Computed values

Q: What does hybrid DFT (HSE06) give for TiPbO₄ (#109)?
A: The V/N is 12 Å³ per atom.

Q: What does DFT (r2SCAN) give for AlPd₂La₂ (#15)?
A: The V/N is 23 Å³ per atom.

Q: What does r2SCAN+rVV10 give for C₂ONSF (#29)?
A: The V/N is 15 Å³ per atom.
Measurements on it find a volume of 16.83 Å³/atom (diffraction).

Task: estimate the DFT (r2SCAN) result for ScSiO₃ (#162).
Answer: V/N 13 Å³ per atom

Task: estimate the DFT (r2SCAN) result for Y₆Se₅S (#12).
Answer: V/N 24 Å³ per atom

Q: What does DFT (r2SCAN) give for CaMg2Au (Cmcm)?
A: The V/N is 24 Å³ per atom.

Task: estimate the r2SCAN+rVV10 result for SrMg6Al2 (P4/mmm).
Answer: V/N 24 Å³ per atom

Task: estimate the DFT (r2SCAN) result for Co₄Fe₃Ge (#129).
Answer: V/N 12 Å³ per atom